Computed values

GGA-PBEsol gives Ti4Fe2O (space group C2/m) (remark: doubtful) a density of states N(E) averaged over approximately EF ± 0.2 eV of 0.931 states/eV per atom.
GGA-PBE gives VMoTe2 (space group P-3m1) (remark: doubtful) a net spin moment of 0.2 Bohr magnetons per atom.
PBE+D3(BJ) gives ordered Hf0.75Zr0.25SSe (space group P3m1) ((0001) biaxial strain, ε = +0.8%) a lattice strain perpendicular to the (0001) planes of -0.328 %.
PBE+D3(BJ) gives K2Au4CdS4 (space group Ibam) a computed E_gap of 2.0 eV. Measurements on K2Au4CdS4 (orthorhombic) find a band gap of 2.79 eV.
GGA-PBEsol gives LiCuCl2 (space group Pmn21) a static dielectric constant κ of 6.
vdW-DF-cx gives KMgLaMoO6 (space group F-43m) a computed lowest direct band-gap energy E_dir of 1.942 eV.
PET-OMAD-S (machine-learned potential) predicts that PtIn2 (space group Fm-3m) has a polycrystalline shear modulus in the Voigt-Reuss-Hill approximation of 26.67 GPa, a Young's modulus (Voigt–Reuss–Hill average) of 73.39 GPa, an elastic tensor component C11 of 131.5 GPa, an elastic tensor component C12 of 82.12 GPa and an elastic tensor component C44 of 28.08 GPa.
GGA-PBE gives ordered W0.5Mo0.5O3 (space group P4mm) a frequency of the lowest Γ-point optical mode (negative values denote imaginary frequencies) of -171.0 cm-1.
GGA-PBEsol gives CrSi2 (space group P6422) (uniaxial [0001] strain of +1.2%) a volume of 12 A^3/atom. Experimentally, unstrained CrSi2 (P6422) has a volume of 12.02 Å³/atom (diffraction).
GGA-PBE predicts that ordered CdAl0.5In1.5O4 (space group R-3m) ((0001) biaxial strain, ε = +2.4%) has a lattice constant a of 6.662 Å, a c-axis length of 15.22 Å, a density ρ of 6.169 g/cm³, a mean distance to the closest neighbouring atom of 2.100 Å, a shortest O–X distance (X in the first shell) of 2.014 Å and a d_max from O to its first coordination shell of 2.289 Å.
vdW-DF-C09 predicts that Ba2SnTiO6 (space group Fm-3m) has a frequency of the lowest Γ-point optical mode (negative values denote imaginary frequencies) of 127.6 cm-1.
GGA-PBE predicts that TiTaNb2Co8 (space group P3m1) has a net spin moment of 0.2 Bohr magnetons per atom.
GGA-PBEsol predicts that BaAlBO3F2 (space group P-62c) ((0001) biaxial strain, ε = -1.5%) has a lattice strain perpendicular to the (0001) planes of 1.376 %.
GGA-PBEsol predicts that ordered Cd0.5Zn0.5Se0.5Te0.5 (space group P3m1) (uniaxial [11-20] strain of -0.8%) has a computed E_gap of 0.6 eV.
GGA-PBEsol predicts that a freestanding sheet of PtSe2 has a lattice constant a of 3.701 Å, a mean distance to the closest neighbouring atom of 2.499 Å, a thickness excluding van der Waals radii of 2.592 Å, a shortest Pt–X distance (X in the first shell) of 2.499 Å and a d_max from Pt to its first coordination shell of 2.499 Å.
HSE gives RbFeTe2 (space group C2/c) a computed lowest direct band-gap energy E_dir of 1.531 eV and a maximum atom-resolved spin moment of 3.562 μB.